Calculated properties

1. Mg2CdCl6 (C2/m): HSE06+D3 mean bond length between the Cl site and its 3 nearest neighbours 2.551 angstrom
2. tetragonal MoFeIr₂ (P4/mmm): MACE-MPA-0 (machine-learned potential) (remark: without LO-TO splitting) highest phonon wavenumber at q = 0 (without LO–TO splitting) 205 1/cm
3. rhombohedral graphite (carbon) (R3̄m), +0.75% [112̄0] uniaxial strain: GFN1-xTB (tight binding) strain-induced change in total energy 1.582 meV per atom, axial stress under uniaxial loading (tensile positive) 7.880 GPa
4. MoFe8 (I4/mmm): PET-OMat-S (machine-learned potential) (remark: without LO-TO splitting) highest phonon wavenumber at q = 0 (without LO–TO splitting) 252 1/cm
5. rhombohedral TiInBr₆ (R3̄): DFT-PBEsol enthalpy of formation -1.13 eV per atom
6. cubic TiIr₄Cu (F4̄3m): DFT-PBEsol compression modulus 261 GPa
7. wurtzite MnTe (P63mc): WC (remark: not the ground state) theoretical band gap E_g 0.00 eV [expt.: MnTe (P63mc): band gap = 2.4 eV (film, UV-Vis absorption)]
8. rhombohedral SrB₂MnO₆ (R3̄), spin spiral, turn angle 120°: WC magnetic moment 0.00 μB/atom
9. thoreaulite (SnTa₂O₆): DFT-r2SCAN mean bond length between the Ta site and its 6 nearest neighbours 2.007 angstrom
10. ScAlSi2 (P-3m1), on the lattice of LaAlSi2: DFT-r2SCAN (remark: doubtful) density of states N(E) averaged over approximately E_F ± 0.2 eV 0.315 states/eV per atom
11. Ge4SeTe3 (Pm), +1.6% uniaxial strain along [100]: r2SCAN+rVV10 strain-induced change in total energy 9.919 meV per atom, axial stress under uniaxial loading (tensile positive) 0.947 GPa
12. C6H10INPbS2 (P-1): HSE06+D3 V/N 12.8 Å3/atom
13. triclinic Pd₆CuAuIn₂ (P1̄), +1.6% biaxial (001) strain at constant perpendicular cell length: DFT-r2SCAN mean nearest-neighbour distance 2.726 angstrom, shortest Cu nearest-neighbour distance 2.678 angstrom, distance from Cu to its farthest first-shell neighbor 3.087 angstrom
14. tetragonal Pb₂TiTaO₆ (P4/mmm): SCAN+rVV10 density of states N(E) averaged over approximately E_F ± 0.2 eV 0.313 states/eV per atom
15. monoclinic NiV₂Ge₂ (C2/m), using the NiTi₂Ge₂ cell parameters: DFT-r2SCAN (remark: doubtful: the average over energy may be far from the value at the Fermi level itself, and can even change the other way) density of states N(E) averaged over approximately E_F ± 0.2 eV 0.660 states/eV per atom
16. monoclinic VReSe₄ (Cm), under an applied pressure of 4 GPa: r2SCAN+D3(BJ) V/N 18.7 Å3/atom